| Formula | Space group | System | Theory | Remark | Result | measured |
|---|---|---|---|---|---|---|
| Au1 Mo3 | Pm-3n | - | PBEsol | - | formation enthalpy 0.12 eV atom⁻¹ | - |
| As2 Mg2 O8 Sr1 | P-3 | - | PBEsol | - | lowest zone-center optical phonon frequency (negative if imaginary) 56.60 cm⁻¹; ⟨ε∞⟩ 2.682; orientationally averaged refractive index in the long-wavelength limit 1.638; birefringence n∥ − n⊥ relative to the optic axis -0.003 | - |
| Ag1 Mg1 Zr1 | P4/nmm | - | HISS | - | average DOS within approximately ±0.2 eV of the Fermi level 0.267 states/eV per atom | - |
| Pt3AuAs8 | R-3 | - | PET-MAD-S 1.6 (machine-learned potential) | - | Hill-averaged shear modulus GH 69.98 GPa; E_VRH 175.3 GPa; elastic modulus C11 205.6 GPa; elastic modulus C12 69.72 GPa; elastic modulus C13 77.11 GPa; elastic modulus C33 204.4 GPa | - |
| Au2 Ca5 | C2/c | uniaxial [010] strain of -3.6% | r2SCAN | - | average volume per atom 31.4 A^3/atom | unstrained Au2 Ca5 (C2/c): volume = 31.50 Å³/atom (diffraction) |
| Ba1 In2 O6 Sn1 | R-3 | - | HSE06 | - | computed energy band gap 3.95 eV | - |
| K1 Te2 Zr1 | R3m | - | LDA | - | computed energy band gap 0.00 eV | - |
| BaFeRhO6 | P312 | at 1.5 GPa | PBEsol | doubtful | length of lattice vector a 5.061 angstrom; c-axis lattice parameter 5.485 angstrom; density 5.352 g cm⁻³; average distance from each atom to its closest neighbor 1.925 angstrom | - |
| As3 In5 S3 | Pmm2 | - | r2SCAN | - | formation enthalpy -0.52 eV atom⁻¹ | - |
| Cu2 Se3 Si1 | Cc | - | r2SCAN | - | length of lattice vector a 6.678 angstrom; b 11.73 angstrom; c-axis lattice parameter 6.680 angstrom; density 5.247 g cm⁻³; average distance from each atom to its closest neighbor 2.321 angstrom; lattice angle β of the conventional cell 108.5 degrees | a = 6.669, b = 11.797, c = 6.633 Å (single crystal, single-crystal X-ray diffraction, on the paper's own axes), density = 5.15 g/cm³ (β, monoclinic) |
| rock-salt CaO | Fm-3m | -2.4% uniaxial strain along [110] | TM | - | computed energy band gap 3.52 eV | unstrained CaO (NaCl type, Fm-3m): band gap = 7.0 eV (approximate value) |
| Bi1 Th1 | R-3m | - | LDA | - | average DOS within approximately ±0.2 eV of the Fermi level 1.068 states/eV per atom; mean magnitude of the group velocity on the Fermi surface 5.411 10⁵ m/s | - |
| Ag1 Cu1 In2 Ni2 | Amm2 | - | PBEsol | - | formation enthalpy 0.00 eV atom⁻¹ | - |
| UNi2Si2 | P4/nmm | - | PBEsol+SOC | - | total magnetic moment per atom 0.23 μ_B/atom | - |
| ordered GeS0.5Te0.5 | R3m | (0001) biaxial strain, ε = -0.75% | PBEsol | - | lowest zone-center optical phonon frequency (negative if imaginary) 62.40 cm⁻¹ | - |
| Cs1 K1 S1 | Pnma | same cell size and shape as RbKS | MS-PBEl | - | directional harmonic mean hole mass ⟨1/mh*⟩⁻¹ 1.751 m_0 | - |
| 4H-germanium | - | [11-20]–[1-100] shear strain: +4.5% | GFN1-xTB (tight binding) | - | strain energy Es 5.104 meV/atom; shear stress 1.447 GPa | - |
| TaPt7 | Fm-3m | - | PET-MAD-S 1.6 (machine-learned potential) | - | lowest zone-center optical phonon frequency (negative if imaginary) 53.77 cm⁻¹ | - |
| AgH4C2N3S2 | P2_1/c | - | HSE06+D3(BJ) | doubtful: it includes the strain energy of another functional's geometry | formation enthalpy -0.15 eV atom⁻¹ | - |
| Sc3As2Te | P-3m1 | - | MS1 | - | formation enthalpy -1.42 eV atom⁻¹ | - |
| CoGaAl2 | Cmcm | - | TM | doubtful: it includes the strain energy of another functional's geometry | formation enthalpy -0.31 eV atom⁻¹ | - |
| Al2 Cd3 Sr1 | P6/mmm | - | PBEsol | - | B0 51 GPa | - |
| RhNi6Cu | P4/mmm | - | PBEsol | - | length of lattice vector a 3.530 angstrom; c-axis lattice parameter 7.031 angstrom; density 9.831 g cm⁻³; average distance from each atom to its closest neighbor 2.475 angstrom | - |
| Al2 As2 Ga3 In1 Sb4 | P1 | P1 configuration, 50% heteroatomic pairs | PET-MAD-S 1.6 (machine-learned potential) | - | average volume per atom 27.8 A^3/atom | - |
| C8H7SbO2 | P2_1 | - | HSE06+D3 | - | average volume per atom 12.3 A^3/atom | - |
| Al3 Ge2 Nb1 O14 Sr3 | P321 | - | MACE-MPA-0 (machine-learned potential) | without LO-TO splitting | maximum zone-center phonon frequency (no LO-TO splitting) 818 cm⁻¹ | - |
| Au4 Bi3 Ga3 | P3m1 | same cell size and shape as Au4Ga3Sb3 | r2SCAN | - | average DOS within approximately ±0.2 eV of the Fermi level 0.346 states/eV per atom | - |
| Ti6NbAl5 | P2/m | - | r2SCAN | - | length of lattice vector a 4.748 angstrom; b 5.939 angstrom; c-axis lattice parameter 6.994 angstrom; density 4.367 g cm⁻³; average distance from each atom to its closest neighbor 2.778 angstrom; lattice angle β of the conventional cell 96.68 degrees | - |
| Al6 Co5 | Immm | uniaxial [100] strain of -0.8% | r2SCAN | - | average DOS within approximately ±0.4 eV of the Fermi level 0.397 states/eV per atom; strain energy Es 0.769 meV/atom; σ_uniaxial (tensile > 0) -2.551 GPa | - |
| Ca5 Cu4 Pd1 | P4/mmm | - | HSE06 | doubtful: it includes the strain energy of another functional's geometry | formation enthalpy -0.16 eV atom⁻¹ | - |
| ordered Rb0.5Cs2.5As | P3m1 | - | LDA | - | average volume per atom 42.6 A^3/atom | - |
| Pb1 Se2 Sn1 | Amm2 | - | HSE06 | - | computed energy band gap 0.79 eV | - |